First-principles data

r2SCAN gives Al2Si2O7 (space group C2/c, no. 15) an ε_s of 6.3.

HSE06 predicts that Cu2CdSiSe2S2 (space group C2) has a calculated direct band gap of 1.88 eV and a calculated band gap with SOC of 1.85 eV.

strained cells' levels (r2SCAN, without spin-orbit coupling) predicts that wurtzite-stannite CZGeS (space group Pmn2_1, no. 31) has a hole deformation potential of 1.9 eV.

r2SCANh predicts that double perovskite barium indium niobate (remark: without LO-TO splitting) has a top zone-centre optical mode of 813 cm-1.

phonons alone in PBEsol, with the spins held in order, at 300 K gives MnFe6Co2 (space group C2/m) a mean free path of conduction electrons at 300 K limited by lattice vibrations alone of 5.91 nm and an intrinsic (phonon-limited) resistivity ρ at 300 K of 16.97 micro-ohm cm.

PET-MAD, anharmonic (SCPH), static frequency at 300 K, on a structure that the potential relaxed and DFT didn't gives Au2S3 (space group Fdd2) (temperature: 300) a static frequency of the lowest Γ-point optical phonon at 300 K from SCPH with a machine-learned potential of 10 cm-1.

evGW0 gives ordered Mg0.2Zn0.8Te (space group P3m1, no. 156) a calculated band-gap energy of 2.74 eV.

r2SCAN predicts that Li2CuGa (space group F-43m, no. 216) has a room-temperature resistivity of 7.0 micro-ohm cm.

r2SCAN predicts that BaYCuS3 (space group Cmcm, no. 63) has an ion-clamped dielectric constant (r²SCAN) of 6.09.

r2SCAN+rVV10 gives Zr3SnO8 (space group Fmm2, no. 42) a calculated direct band gap of 4.10 eV.

r2SCAN+rVV10 gives La4Bi2O (space group I4/mmm, no. 139) a mass per unit volume of 7.90 g/cc, an energy above the convex hull of competing phases of 82 meV per atom, an atomisation energy per atom of 5.16 eV per atom and a D(E_F) of 0.64 per eV per atom.

r2SCAN predicts that the Cu3Ag2(001) surface (space group P4/nmm, no. 129) has a WF of 4.23 eV.

r2SCAN+rVV10 predicts that sulvanite-type copper vanadium telluride has a G-modulus of 22 GPa and a Young's modulus E of 56 GPa.

r2SCAN, harmonic predicts that ordered ZnGe0.5Si0.5P2 (space group I-4, no. 82) has a lowest Γ-point optical phonon frequency (r2SCAN, negative if imaginary) of 106 cm-1, a r2SCAN maximum zone-center phonon frequency without the nonanalytic correction of 472 cm-1, a r2SCAN frequency of the softest cell-doubling mode (imaginary shown as negative) of 83 cm-1, a largest-magnitude imaginary frequency in the r2SCAN phonon spectrum (shown as negative, 0 if none) of 0 cm-1, a highest r2SCAN phonon frequency of 487 cm-1 and a mean vibrational frequency from the r²SCAN functional of 267 cm-1.

r2SCAN gives the (310) surface of W (space group Im-3m) a WF of 4.07 eV. Experimentally, it has a work function of 4.5 eV ((310) face, cold field emitter).

r2SCAN+rVV10 predicts that Ta3Te4 (space group P6_3/m, no. 176) has a magnetization M of 0.00 μB per atom.

r2SCAN predicts that the Cu3Ag(001) surface (space group P4/nmm, no. 129) has a WF of 4.34 eV.

r2SCAN+DMFT at 600 K with a fixed double counting predicts that Mn5Ge3 (space group P6_3/mcm, no. 193) has a visible light transmittance of a 10 nm metal film (DMFT) of 28 %, a paramagnetic gap from the DMFT optics calculation of 0.0 eV, a DMFT optical conductivity integrated up to 0.5 eV, normalized to the band-structure value of 85 %, an α(5000 nm) from DMFT of 22.0 per μm, a 5000 nm optical reflectivity within DMFT of 80 % and a DMFT solar absorptance of a flat surface of 48.4 %. When it is measured, the band gap is 0 eV (metallic, no gap).

r2SCAN predicts that lutetium aluminium garnet (Lu3Al5O12) (space group Ia-3d, no. 230) has a bulk modulus B of 194 GPa. In the lab, it shows a bulk modulus of 189 GPa (single crystal, from single-crystal elastic constants).

vdW-DF-cx gives InAsSe (space group Pnma, no. 62) a mass per unit volume of 5.76 g/cc and an energy above the convex hull of competing phases of 45 meV per atom.

r2SCAN with independent particles and HSE06's gap, at 589 nm predicts that Al8SiO14 (space group Pmc2_1, no. 26) has a birefringence at 589 nm (if below the direct band gap) of 0.005 and an index of refraction at λ = 589 nm (if hν is below the direct bandgap) of 1.61.

r2SCAN gives the (21-31) surface of Ho3CrO6 (space group R-3) (remark: 4f levels left out) an IP of 4.41 eV.

r2SCAN gives the La2Pt4ZnSi3(112) surface (space group P-4m2, no. 115) a WF of 3.74 eV.

HSE06 gives Cs2PSe5 (space group P-1) a N_v*K* for holes (HSE06) of 2.0, a hole mass m_h along the lowest-mass direction with the HSE06 hybrid functional of 1.23 m0, a HSE06-calculated hole mass m_h along the highest-mass direction of 15.82 m0, a minimum vertical separation between the two highest valence bands near the VBM (HSE06) of 0.06 eV, an assured hole complexity factor calculated with the HSE06 hybrid functional of 2.0 and an assured HSE06 hole DOS effective mass of 3.41 m0.

r2SCANh gives LiPbP3O9 (space group P-1, no. 2) (remark: without LO-TO splitting) a top zone-centre optical mode of 1306 cm-1.

r2SCAN+rVV10 predicts that kesterite Cu2BeSnS4 has a G-modulus of 37 GPa and a Young's modulus E of 98 GPa.

r2SCAN+rVV10 predicts that Ta2Cr3Si (space group P6_3/mmc, no. 194) has an atomic volume of 13.5 Å³/atom.

r2SCAN+rVV10 predicts that Sc2RhIn (space group P4/mmm) has a mass per unit volume of 6.60 g/cc, an energy above the convex hull of competing phases of 31 meV per atom, an atomisation energy per atom of 5.01 eV per atom and a D(E_F) of 0.62 per eV per atom.

HSE06 predicts that Ca2CeO4 (space group Pbam, no. 55) has a calculated band-gap energy of 4.13 eV.

HSE06 predicts that beta-strontium carbodiimide has a calculated direct band gap of 5.36 eV.

r2SCAN predicts that Ti3V3Si2B (space group P-62m, no. 189) has a mass per unit volume of 4.98 g/cc, an energy above the convex hull of competing phases of 40 meV per atom, an atomisation energy per atom of 5.50 eV per atom and a D(E_F) of 0.62 per eV per atom.

r2SCAN gives Ca2MnO4 (space group I41/acd) an atomic volume of 11.5 Å³/atom.